Computed values

Q: What does HSE06 give for Zr2VTe4 (space group P-1)?
A: The calculated band gap is 0.00 eV.

Task: estimate the PBEsol+DMFT result for Hf6RuRh (space group I4/mmm).
Answer: calculated band gap 0.00 eV

Task: estimate the LDA result for Ba2ZrS2Te2 (space group I4/mmm).
Answer: calculated band gap 0.00 eV

Task: estimate the HSE06 result for K2CuAgHf2Te6 (space group Amm2).
Answer: calculated band gap 0.39 eV

Q: What does HSE06 give for Ba2SrSn3O9 (space group Cmmm)?
A: The calculated band gap is 2.67 eV.

Task: estimate the HSE06 result for LaTa2Si2C (space group P4/mmm).
Answer: calculated band gap 0.00 eV

Q: What does GW (G0W0 from PBE) give for rutile GeO2 (space group P42/mnm) (+1% uniaxial strain along [100])?
A: The calculated band gap is 3.60 eV.
Experimentally, unstrained GeO2 (rutile, P42/mnm) has a band gap of 4.68 eV.

Task: estimate the HISS result for Co2NiPd (space group P4/nmm) (at the lattice parameters of Co2PtPd).
Answer: calculated band gap 0.00 eV

Q: What does r2SCAN give for YbI2 (space group Pnnm) (remark: 4f levels left out)?
A: The calculated band gap is 4.08 eV.

Task: estimate the PBEsol+SOC result for CrCo2Ge (space group P4/mmm) ((110) in-plane biaxial strain of +1.6%).
Answer: calculated band gap 0.00 eV

Q: What does DSH give for wurtzite-derived Zn2PN3 ((001) in-plane biaxial strain of +1%)?
A: The calculated band gap is 4.53 eV.
Experiment gives unstrained Zn2PN3 (Cmc21) a band gap of 3.8 eV (powder, 295 K, diffuse reflectance).

Task: estimate the HSE06 result for LiAgGa2Se4 (space group I-4).
Answer: calculated band gap 2.30 eV
Measurements on Li0.5Ag0.5GaSe2 (alloy, I-42d) find a band gap of 2.2 eV.

Task: estimate the rev-vdW-DF2 result for CsNaBr2 (space group P4/nmm).
Answer: calculated band gap 3.74 eV

Q: What does vdW-DF-cx give for Sn3Cd4SeTe6 (space group C2/m)?
A: The calculated band gap is 0.00 eV.

Q: What does HSE06 give for Ti3Nb3CN5 (space group P3m1) (at the lattice parameters of Ti3Cr3CN5)?
A: The calculated band gap is 0.00 eV.

Q: What does HSE06 give for CuCoC4N4Se4 (space group I-4) (remark: doubtful)?
A: The calculated band gap is 0.27 eV.

Q: What does HSE06+D3 give for CH3N3O2Se (space group P-1) (+0.8% biaxial strain in the (010) plane)?
A: The calculated band gap is 5.15 eV.

Task: estimate the HSE06 result for ordered Mg0.5Zn0.5O (space group I-42d) ((001) in-plane biaxial strain of +1.5%).
Answer: calculated band gap 3.64 eV
As measured, Mg0.5Zn0.5O (alloy) has a band gap of 4.5 eV (film).

Task: estimate the HSE06 result for Mg3Zn3S4Se2 (space group P3m1).
Answer: calculated band gap 3.08 eV

Q: What does rSCAN give for ZrTiVN3 (space group P-3m1) (P-3m1 order with 0% unlike pairs)?
A: The calculated band gap is 0.00 eV.

Q: What does PBEsol+D3(BJ) give for SnC (space group R3m)?
A: The calculated band gap is 0.85 eV.

Q: What does PBEsol give for Pt2NiAgTi8 (space group P2/m)?
A: The calculated band gap is 0.00 eV.

Task: estimate the PBEsol result for Mn5In (space group Cmmm) (-2% uniaxial strain along [010]).
Answer: calculated band gap 0.00 eV

Q: What does optB88-vdW give for CoPtNi2Si4 (space group I4mm) ((001) in-plane biaxial strain of +1.2%)?
A: The calculated band gap is 0.00 eV.

Task: estimate the r2SCANh result for bismuth oxysulfide (space group Pnnm) ((100) in-plane biaxial strain of +1%).
Answer: calculated band gap 1.78 eV

Task: estimate the HSE06 result for KNaPH (space group P3m1) (+3% [11-20] uniaxial strain).
Answer: calculated band gap 1.75 eV

Q: What does HSE06 give for LiSeAsS (space group Cm) ((100) in-plane biaxial strain of +0.5%)?
A: The calculated band gap is 0.91 eV.

Task: estimate the HSE06 result for BaSr2RuSb2O6 (space group P3m1) ((0001) in-plane biaxial strain of +3%).
Answer: calculated band gap 0.00 eV

Q: What does HSE06 give for La2Lu2SiGeO (space group Cmmm)?
A: The calculated band gap is 0.00 eV.

Task: estimate the HSE06 result for ZnCdSe4 (space group P21/c) (+6.75% shear strain between [001] and [010]).
Answer: calculated band gap 1.48 eV

Task: estimate the SG4 result for Hf2W2C3 (space group C2/m).
Answer: calculated band gap 0.00 eV

Q: What does HSE06 give for ordered Zn0.75Hg0.25S0.75Te0.125Se0.125 (space group Imm2) ((001) in-plane biaxial strain of -0.8%)?
A: The calculated band gap is 1.61 eV.